r2SCAN gives Nb4AlC2 in Cmcm a D_calc of 7.14 g/cm^3, an E_hull (compound itself excluded from the hull) of 46 meV per atom, a crystal binding energy relative to isolated atoms of 6.91 eV/atom and a DOS at the Fermi level of 0.41 per eV per atom.
r2SCAN gives SrAl2Ge2O8 in C2/c a D_calc of 3.66 g/cm^3 and a crystal binding energy relative to isolated atoms of 5.70 eV/atom.
r2SCAN+rVV10 gives zincblende InBi a V/N of 37.8 Å3/atom. In experiments on InBi (P4/nmm), the volume is 29.88 Å³/atom (diffraction).
HSE06 predicts that Bi2MnScO6 in C2/c has a V/N of 13.1 Å3/atom.